Simulation summary

r²SCAN+rVV10 run on tetragonal ordered CaSe0.8Te0.2 [I4/m] finished: volume per atom = 27 Å^3/atom
SevenNet-l3i5 (machine-learned potential) run on orthorhombic Mo2B3 [Imm2] finished: volume per atom = 10 Å^3/atom
rigid-ion Morse (force field) run on orthorhombic Sn2Sr3O7 [Cmmm] finished: volume per atom = 14 Å^3/atom [lab value: Sn2Sr3O7 (Cmcm): volume = 14.12 Å³/atom (diffraction)]
r2SCAN run on trigonal ZnMg5S2Te4 [P3m1], +1.2% isotropic strain within the (0001) plane finished: volume per atom = 29 Å^3/atom
SevenNet-l3i5 (machine-learned potential) run on tetragonal IrSc4Mg3 [P4/mmm] finished: volume per atom = 22 Å^3/atom
PBEsol run on monoclinic NiNaO2 [P2_1/c] finished: volume per atom = 10 Å^3/atom [lab value: NiNaO2 (C2/m): volume = 9.98 Å³/atom (diffraction)]
PBEsol run on Fe3Al2Sn [P-3m1] finished: volume per atom = 13 Å^3/atom
MS0 run on cubic Ru4ZrMg [F-43m] finished: volume per atom = 16 Å^3/atom
PET-OMat-S (machine-learned potential) run on Cu2Sb-type MnAlGe [P4/nmm] finished: volume per atom = 15 Å^3/atom [lab value: volume = 15.15 Å³/atom (diffraction)]
EAM (force field) run on L12 Pd3Pt finished: volume per atom = 15 Å^3/atom
SevenNet-l3i5 (machine-learned potential) run on tetragonal Ru2LuB2 [I4/mmm] (remark: doubtful: this method may have relaxed the cell to another structure than the given one) finished: volume per atom = 13 Å^3/atom
BEEF-vdW run on L21 MgNi2Sb finished: volume per atom = 15 Å^3/atom [lab value: volume = 13.84 Å³/atom (diffraction)]